Computed values

Within rev-vdW-DF2, PdSSe in #29 (-1.5% uniaxial strain along [010]) is found to have an E(ε) − E(0) of 0.393 meV per atom and a stress along the uniaxial loading direction (positive for tension) of -0.150 GPa. Within Stillinger-Weber (force field), Cd2SeTe2Zn in #156 (-0.75% biaxial strain in the (0001) plane) is found to have a lowest zone-center optical phonon frequency (negative if imaginary) of 47.89 cm^-1. AsNbO6Pb in #149 was studied in MACE-MPA-0 (machine-learned potential), where its average volume per atom equals 14 Å3/atom. HgMg2S6Zn3 in #156 was studied in PBE, where its calculated minimum direct band gap equals 1.049 eV. cubic O2Zr was studied in PBE, where its conduction-band effective mass equals 0.79 m0. CaO6SrZr2 in #123 was studied in PBE, where its calculated minimum direct band gap equals 3.479 eV. YScO3 in P3m1 was studied in PBEsol, where its conduction-band effective mass equals 0.95 m0. Within PBE, Ag9AuBiIn in #6 (remark: doubtful: it includes the strain energy of another functional's geometry) is found to have an enthalpy of formation of 0.0 eV atom⁻¹. Within PBE, ordered Ge0.75Si0.25 in #115 (-1% uniaxial strain along [001]) is found to have an average volume per atom of 23 Å3/atom. AgF6SrV in #163 was studied in PBE+U, where its average volume per atom equals 16 Å3/atom. Within r2SCAN+D3(BJ), Ag3InO2 in #67 is found to have a DOS within ~0.4 eV of EF of 0.109 states/eV per atom. Within PBEsol, ordered Ta0.5Nb0.5Ru3 in #123 (-0.75% biaxial strain in the (100) plane) is found to have a DOS within ~0.2 eV of EF of 1.121 states/eV per atom, an E(ε) − E(0) of 1.997 meV per atom and a mean in-plane stress (negative in compression) of -3.183 GPa. ZrTi in Pm-3m (at 5 GPa) was studied in PBEsol, where its DOS within ~0.2 eV of EF equals 1.994 states/eV per atom and its Fermi-surface average of vF equals 3.261 10⁵ m/s. Within PBE, ordered Li0.5K0.5Br in #123 is found to have an average volume per atom of 27 Å3/atom. C in #227 (+3.6% biaxial strain in the (001) plane, other dimensions held) was studied in PBEsol, where its lowest zone-center optical phonon frequency (negative if imaginary) equals 1210 cm^-1. Within LDA, CdCl2-type Cl2Ni (+2% biaxial strain in the (0001) plane) is found to have an average volume per atom of 18 Å3/atom. In experiments on unstrained Cl2Ni (R-3m), the volume is 20.31 Å³/atom (diffraction). GeNbSb in #129 (+1.5% uniaxial strain along [110]) was studied in PBEsol, where its lattice parameter a equals 3.724 Å, its lattice constant c equals 8.161 Å, its mass density equals 8.429 g/cm³, its average nearest-neighbor distance ⟨dNN⟩ equals 2.734 Å, its minimum distance from Ge to its nearest neighbors equals 2.613 Å and its maximum first-shell bond length around germanium equals 2.736 Å. Within PBEsol, Hf2S7SeSn2 in #1 (+1.5% biaxial strain in the (001) plane, other dimensions held) (remark: doubtful: the gap is so narrow that the bands may be inverted) is found to have a directional harmonic mean hole mass ⟨1/mh*⟩⁻¹ of 0.463 m0. Within PBEsol, AgCuNi2 in #225 is found to have a calculated energy gap of 0.0 eV. Within PBEsol, BeNi in #221 (+1.6% biaxial strain in the (001) plane) is found to have an average volume per atom of 9 Å3/atom. Within PBE, rutile F2Zn in #136 (+0.75% shear strain between [001] and [100]) is found to have a total (electronic + ionic) dielectric constant of 9. GeSi11 in #156 was studied in GFN1-xTB (tight binding), where its directional harmonic mean hole mass ⟨1/mh*⟩⁻¹ equals 0.292 m0, its shear modulus (VRH average) equals 45.17 GPa, its Hill Young's modulus EH equals 114.7 GPa, its single-crystal elastic constant C11 equals 150.0 GPa and its single-crystal elastic constant C12 equals 53.37 GPa. Within PBEsol, AlN in #216 (+0.75% biaxial strain in the (111) plane) is found to have a lowest zone-center optical phonon frequency (negative if imaginary) of 637.9 cm^-1, an orientationally averaged electronic relative permittivity εr,∞ of 4.662, a polarization-averaged long-wavelength refractive index of 2.159 and a signed birefringence (nε − nω) of -0.007. Measurements on unstrained AlN (P63mc) find a refractive index of 2.15 (at 413.3 nm). Measurements on unstrained AlN (zinc blende, F-43m) find an electronic permittivity of 4.2. Within PBE, TaNbP2 in P3m1 is found to have a mass density of 7.127 g/cm³, an average nearest-neighbor distance ⟨dNN⟩ of 2.418 Å, a lattice parameter a of 3.425 Å, a lattice constant c of 7.700 Å and a mean P-site bond distance (CN = 4) of 2.436 Å. C4Ta3Zr in #65 (on the lattice of Ta3TiC4) was studied in r2SCAN, where its average nearest-neighbor distance ⟨dNN⟩ equals 2.201 Å and its mean Zr-site bond distance (CN = 6) equals 2.255 Å. Within PBE, Ba2O6TiZr in #225 (at 5 GPa) (remark: without LO-TO splitting) is found to have a highest-frequency Γ mode without LO–TO splitting of 789 cm^-1. Cu2Sn2Th in #129 (+2% biaxial strain in the (001) plane) was studied in r2SCAN, where its E(ε) − E(0) equals 4.771 meV per atom and its mean in-plane stress (negative in compression) equals 1.930 GPa. ordered AlAs0.5Sb0.5 in #156 was studied in PBE, where its calculated energy gap equals 0.3 eV. Within PBEsol, B4CoFe3 in #6 (+1% uniaxial strain along [001]) is found to have an average volume per atom of 8 Å3/atom. Tl2Ge2Cl3Br3 in P-4m2 was studied in HSE06@PBE, where its calculated energy gap equals 0.7 eV. ordered AlP0.5As0.5 in #160 (+3% uniaxial strain along [0001], other dimensions held) was studied in GW (G0W0 from PBE), where its calculated minimum direct band gap equals 2.937 eV. Within PBE, Li2GeTeO6 in R3 (+2% biaxial strain in the (0001) plane, other dimensions held) is found to have a directional harmonic mean hole mass ⟨1/mh*⟩⁻¹ of 2.482 m0, an E(ε) − E(0) of 6.769 meV per atom and a mean in-plane stress (negative in compression) of 5.837 GPa.